First-principles data

Q: What does MEAM (force field) give for CSi2 [C2/m, monoclinic] (-1.6% equibiaxial strain in (100))?
A: The volume is 13 Å³ per atom.

Q: What does PET-OMat-S (machine-learned potential) give for As3Cr2Hg4I3 [Pm, monoclinic] (+0.75% equibiaxial strain in (100))?
A: The volume is 33 Å³ per atom.

Task: estimate the PBE result for HfO6SiZn2 [R3, rhombohedral].
Answer: volume 10 Å³ per atom

Q: What does r2SCAN give for BaTe3Zr [Pnma, orthorhombic]?
A: The volume is 34 Å³ per atom.

Q: What does MACE-MPA-0 (machine-learned potential) give for H2HgO4Si [Pm, monoclinic]?
A: The volume is 9 Å³ per atom.

Q: What does SevenNet-l3i5 (machine-learned potential) give for CuGaInO4 [R3m, rhombohedral]?
A: The volume is 12 Å³ per atom.

Q: What does LDA give for MoTe4W [Cm, monoclinic] (at a pressure of 4 GPa)?
A: The volume is 23 Å³ per atom.

Task: estimate the PBE result for Ru5Co [P-3m1] (+3% biaxial strain in the (0001) plane).
Answer: volume 14 Å³ per atom

Q: What does PET-OMAD-S (machine-learned potential) give for Ga3InSb4 [P-43m, cubic]?
A: The volume is 30 Å³ per atom.

Q: What does PBEsol give for Ag2NiSn [Pm, monoclinic]?
A: The volume is 16 Å³ per atom.

Task: estimate the rev-vdW-DF2 result for MoTe4V [P-6m2, hexagonal].
Answer: volume 25 Å³ per atom

Q: What does bond-order (force field) give for cadmium telluride (+1.2% [111] uniaxial strain)?
A: The volume is 34 Å³ per atom.
When unstrained CdTe (F-43m) is measured, the volume is 34.01 Å³/atom (diffraction).

Task: estimate the PET-OMAD-S (machine-learned potential) result for zinc aluminum selenide [Fmm2, orthorhombic].
Answer: volume 23 Å³ per atom
Measurements on ZnAl2Se4 (I-4) find a volume of 23.58 Å³/atom (diffraction).

Q: What does PET-OMat-S (machine-learned potential) give for CaIrO3 [Cmcm] (at 4 GPa)?
A: The volume is 11 Å³ per atom.
As measured, CaIrO3 (Cmcm) at ambient pressure has a volume of 11.31 Å³/atom (205 K, diffraction).

Q: What does rev-vdW-DF2 give for PdSe2 [Pa-3] (-1.2% uniaxial strain along [001])?
A: The volume is 20 Å³ per atom.
When unstrained PdSe2 (Pbca) is measured, the volume is 21.20 Å³/atom (diffraction).

Task: estimate the PBEsol result for In3AlP4 [Pmmm].
Answer: volume 20 Å³ per atom